Simulation summary

Ga6Te5Se (Cm) was studied in HSE06+D3, where its calculated direct band gap equals 1.582 eV.
CaTaNO2 (I4/mcm) was studied in mBJ, where its calculated bandgap energy equals 2.44 eV. In the lab, CaTaNO2 (perovskite, Pnma) shows an optical gap of 2.4 eV (powder, 298 K, diffuse reflectance onset).
Within vdW-DF2, the (001) surface plane of TiMoSi (Pnma) (8.0 Å film) (remark: doubtful: it includes the strain energy of another functional's geometry) is found to have a surface formation energy of 2.03 J/m^2.
Na2CoSe2 (Ibam) was studied in DFT-PBEsol (remark: not the ground state), where its density of states within about 0.4 eV of the Fermi energy equals 0.689 states/eV per atom, its spin polarization ratio near the Fermi energy equals -44.98 % and its highest spin magnetic moment among all atomic sites equals 2.075 μ_B.
Within BEEF-vdW, P substituting for Se in Rb2ZnGeSe4 (I-42m) (1 in 16) is found to have a total spin magnetic moment of the cell of 0.998 μ_B and a highest spin magnetic moment among all atomic sites of 0.334 μ_B.
Within DFT-HSE06, the (101) surface of Nb2Cu (I4/mcm) (7.6 Å film) is found to have a WF of 4.01 eV.
The (100) surface plane of HfFe4Ge2 (P4_2/mnm) (10.4 Å film) was studied in DFT-r2SCAN, where its surface formation energy equals 1.82 J/m^2.
H_i^0 in body-centered cubic strontium (32-atom cell, from the pure elements) was studied in DFT-PBEsol, where its formation enthalpy equals -0.67 eV.
Si substituting for Ga (site 1 of 2) in Cu11Ga3 (Pm) (1 in 6) was studied in r2SCAN+D3(BJ), where its density of states within about 0.4 eV of the Fermi energy equals 0.277 states/eV per atom.
Within DFT (LDA), the (101) surface plane of B11 TiAg (13.5 Å film) (remark: doubtful: it includes the strain energy of another functional's geometry) is found to have a surface formation energy of 2.01 J/m^2.
V_Ba^0 in Ba2LaTi2O7 (I4/mmm) (24-atom cell) was studied in PBEsol+DMFT, where its largest persistent d-electron local moment in the paramagnet equals 0.020 μ_B and its largest instantaneous d-electron local moment equals 1.186 μ_B.
Within DFT-r2SCAN, the (010) surface plane of K2Ag2GeSe4 (Fddd) (6.8 Å film) is found to have an average nearest-neighbour interatomic distance of 2.591 Å, a distance between the top and bottom atomic planes of the slab of 6.128 Å and a closest atom–atom distance of 2.346 Å.
GeTaO3 (C2) was studied in LAK (remark: doubtful: it includes the strain energy of another functional's geometry), where its heat of formation equals -2.26 eV per atom.
Within DFT-HSE06, V_O^0 (next to 2 Cd, 1 Mg and 1 Zn) in Mg2CdZnO4 (Cm) (32-atom cell, from the pure elements) (remark: doubtful: it includes the strain energy of another functional's geometry) is found to have a formation enthalpy of 3.00 eV.
CoPt5 (P-62m) was studied in MEAM (force field), where its bulk modulus equals 266 GPa.
Within HSE06+D3, Sc2S3 (P-3m1) is found to have a volume of 21.8 Å³ per atom.
Within DFT-PBEsol, Cu_Pd in CaPd2NiGa4 (R-3m) (1 in 8) (remark: doubtful) is found to have an energy of substitution of 0.96 eV.
Nb_Mo (site 3 of 4) in TaMo3 (P-1) (1 in 24) was studied in DFT-r2SCAN, where its energy of substitution equals 0.07 eV.
Within r2SCAN+rVV10, Ir_Rh (next to 12 Rh) in TaRh7 (Fm-3m) (1 in 28) (remark: doubtful: it includes the strain energy of another functional's geometry) is found to have an energy of substitution of -0.14 eV.
As_O (site 2 of 2) in Nb4O5 (P4_2/nmc) (1 in 20) was studied in DFT-r2SCAN, where its energy of substitution equals 7.24 eV.
The (10-10) surface plane of In3Se (R-3m) (3.4 Å film) was studied in HISS (remark: doubtful), where its density of states within about 0.2 eV of the Fermi energy equals 0.303 states/eV per atom.
The (001) surface plane of Ir2Co (I4/mmm) (10.9 Å film) was studied in PBEsol+DMFT, where its largest persistent d-electron local moment in the paramagnet equals 0.573 μ_B, its largest instantaneous d-electron local moment equals 1.598 μ_B and its quasi-particle mass in units of the bare band mass equals 1.399.
Within SG4, Cd_In in Hf2Pd3In (P-3m1) (1 in 6) is found to have a density of states within about 0.4 eV of the Fermi energy of 0.631 states/eV per atom.
Within DFT-HSE06, the (10-11) surface plane of cesium nonachlorodibismuthate (P321) (10.8 Å film) is found to have a calculated direct band gap of 4.070 eV. Measurements on bulk Cs3Bi2Cl9 (Pnma) find a smallest direct gap of 4.42 eV (295 K, continuum onset).
V_Se^0 (site 2 of 3) in TlAsSe3 (P2_1) (40-atom cell, from the pure elements) was studied in DFT-HSE06 (remark: doubtful: it includes the strain energy of another functional's geometry), where its formation enthalpy equals 0.43 eV.
Cl substituting for S in Ag3VSSe3 (R3m) (1 in 4) was studied in DFT-PBEsol, where its energy of substitution equals 0.22 eV.
The (100) surface plane of La3IrPt2 (C2/m) (13.7 Å film) was studied in DFT-HSE06, where its density of states within about 0.2 eV of the Fermi energy equals 0.507 states/eV per atom.
beta-NaFeO2-type zinc germanium nitride was studied in GLLB-SC, where its calculated bandgap energy equals 3.14 eV. Experimentally, it has a band gap of 3.4 eV (vapor-liquid-solid grown, photoluminescence).
Sr3Pt7Au2 (C2/m) was studied in DFT-r2SCAN, where its cell parameter a equals 9.550 Å, its b lattice parameter equals 5.514 Å and its length of lattice vector c equals 9.550 Å.
The (110) surface plane of V5WRu4 (P4/mmm) (4.2 Å film) was studied in DFT-HSE06, where its WF equals 4.63 eV.
Ti2MnRh2AuGa2 (P-4m2) was studied in DFT-r2SCAN, where its cell parameter a equals 4.216 Å, its length of lattice vector c equals 6.384 Å, its crystallographic density Dx equals 10.14 g/cm3, its average nearest-neighbour interatomic distance equals 2.606 Å and its mean bond length at the Ga site for 13-fold coordination equals 2.773 Å.
A nanosheet of ZnPS3 (P-1) (1 layer) was studied in HISS, where its CBM depth below vacuum equals 2.72 eV.